Simulation summary

When C4N6 [Cmce] is calculated with GLLB-SC, the calculated direct band gap is 2.848 eV.
When MgY2Au [P4/mmm, tetragonal] is calculated with PBEsol, the formation enthalpy is -0.49 eV atom⁻¹.
When CaLaCoGa [F-43m, cubic] is calculated with HSE06 (remark: not the ground state), the elastic stiffness c44 is 37.21 GPa, the highest spin moment of any atom is 2.007 Bohr magnetons, the ν (Hill average) is 0.241, the longitudinal sound velocity v_l (polycrystalline) is 4.141 km s⁻¹, the speed of sound (shear waves, polycrystal) is 2.418 km s⁻¹ and the Debye characteristic temperature from elastic data is 271.9 K.
We ran PBEsol on Ag3AlB8 [P6/mmm, hexagonal] and found that its min. optical phonon freq. at Γ (imag. as negative) is -70.54 cm⁻¹.
When OsHBr6 [C2/m] (at 4 GPa) is calculated with rVV10, the mean atomic volume is 23.0 Å^3/atom.
When RuPt2Al4 [R-3m, rhombohedral] (+1% [0001] uniaxial strain) is calculated with PET-OMAD-S (machine-learned potential), the min. optical phonon freq. at Γ (imag. as negative) is 96.15 cm⁻¹.
When Y2Pd2Ge [Immm, orthorhombic] (fixed La2Pd2Ge cell) is calculated with LDA, the density of states N(E) averaged over approximately E_F ± 0.2 eV is 0.628 states/eV per atom.
We ran PBEsol on WIr2Ga [P4/mmm, tetragonal] and found that its density of states N(E) averaged over approximately E_F ± 0.2 eV is 0.360 states/eV per atom, its Fermi velocity averaged over the Fermi surface is 6.884 10⁵ m/s, its isotropic shear modulus μ (Hill approximation) is 133.3 GPa, its Young's modulus E in the Hill approximation is 346.7 GPa, its elastic stiffness c11 is 570.6 GPa and its elastic stiffness c12 is 132.0 GPa.
When CoInSn4 [P4/mmm, tetragonal] (fixed CoAuSn4 cell) is calculated with HSE06, the calculated E_g is 0.00 eV.
We ran HSEsol+SOC on ordered In0.5Al0.5Sb0.25As0.75 [Cm, monoclinic] and found that its calculated E_g is 0.98 eV.
We ran SevenNet-l3i5 (machine-learned potential) on ordered NaGaSe0.5Te1.5 [C2, monoclinic] and found that its formation enthalpy is -0.66 eV atom⁻¹.
We ran LDA on KCl (potassium chloride) (fixed TlCl cell) and found that its m_e* is 0.42 m_e. As measured, unstrained KCl (Fm-3m) has an electron mass of 0.922 m_e (polaron mass, low temperature, cyclotron resonance).
We ran vdW-DF on rutile MoO2 [P42/mnm] (+2.4% shear strain between [110] and [001]) (remark: doubtful: the run may have ended in a false, metastable or unconverged electronic or spin state) and found that its density of states N(E) averaged over approximately E_F ± 0.2 eV is 1.315 states/eV per atom and its highest spin moment of any atom is 0.002 Bohr magnetons.
We ran PBEsol on MgBeZn2Te4 [R3m] (-0.8% biaxial strain in the (10-10) plane) and found that its ΔE vs. the undeformed cell is 0.993 meV/atom and its mean in-plane stress (negative in compression) is -0.723 GPa.
When Zr3Te2S2Se2 [Cm, monoclinic] is calculated with r2SCAN+rVV10, the mean atomic volume is 26.8 Å^3/atom.
When ZrMo2NbN4 [P4/mmm, tetragonal] is calculated with r2SCAN, the density of states N(E) averaged over approximately E_F ± 0.2 eV is 0.632 states/eV per atom.
When Hf2Mo [Cmcm, orthorhombic] (fixed Ta2Mo cell) is calculated with HSEsol+SOC, the density of states N(E) averaged over approximately E_F ± 0.2 eV is 0.742 states/eV per atom.
We ran LDA (VWN) on Nb2Pd [I4/mcm, tetragonal] (biaxially strained by -0.8% in the (001) plane) and found that its calculated E_g is 0.00 eV.
When Ba2As [Fm-3m, cubic] is calculated with PET-OMAD-S (machine-learned potential), the mean atomic volume is 38.7 Å^3/atom. As measured, Ba2As (I4/mmm) has a volume of 38.07 Å³/atom (diffraction).
We ran Stillinger-Weber (force field) on ordered Cd0.25Hg0.75Se0.75Te0.25 [Cm, monoclinic] and found that its mean atomic volume is 29.4 Å^3/atom.
We ran r2SCAN on HfZr2Ag [P4/mmm, tetragonal] and found that its bulk resistivity at room temperature is 39.1 μΩ·cm.
When Na2Pt [Fm-3m, cubic] is calculated with PBEsol, the mean atomic volume is 25.3 Å^3/atom.
We ran PBEsol on Ti2NbMoN4 [P-6m2, hexagonal] and found that its mean atomic volume is 9.9 Å^3/atom.
When half-Heusler TiPtGe [F-43m] (-0.75% uniaxial strain along [110]) is calculated with r2SCAN, the mean atomic volume is 17.5 Å^3/atom.
We ran vdW-DF-cx on Nb4C3N [P4/mmm, tetragonal] (remark: doubtful: it includes the strain energy of another functional's geometry) and found that its formation enthalpy is -0.80 eV atom⁻¹.
We ran HSE06 on La2B3C [Imm2] and found that its calculated E_g is 0.00 eV.
When SnGe2S5Te [P1, triclinic] is calculated with rVV10, the mean atomic volume is 23.0 Å^3/atom.
When SrSnO3 (strontium stannate) [R-3, rhombohedral] is calculated with r2SCAN, the mass per unit volume is 5.708 g/cc, the average nearest-neighbor distance is 2.144 Å, the a-axis lattice constant is 5.621 Å, the cell length c is 16.22 Å and the Sr–neighbour distance averaged over the 6 closest atoms is 2.537 Å. Experiment gives SrSnO3 (orthorhombic, Pnma) a density of 6.56 g/cm³ (powder, X-ray density).
When Pd5Sn [C2/m] (+3% biaxial strain in the (010) plane) is calculated with r2SCAN, the density of states N(E) averaged over approximately E_F ± 0.2 eV is 0.648 states/eV per atom, the ΔE vs. the undeformed cell is 11.14 meV/atom and the mean in-plane stress (negative in compression) is 3.231 GPa.
When Zr6ScGa2N3 [C2/m, monoclinic] is calculated with MACE-MPA-0 (machine-learned potential), the min. optical phonon freq. at Γ (imag. as negative) is 63.50 cm⁻¹.
When Hf2In2N [R-3m] is calculated with r2SCAN, the formation enthalpy is -0.89 eV atom⁻¹.
When Mg3ZnCd [Imm2] (at 2 GPa) is calculated with rMS-RPBEl, the density of states N(E) averaged over approximately E_F ± 0.2 eV is 0.301 states/eV per atom.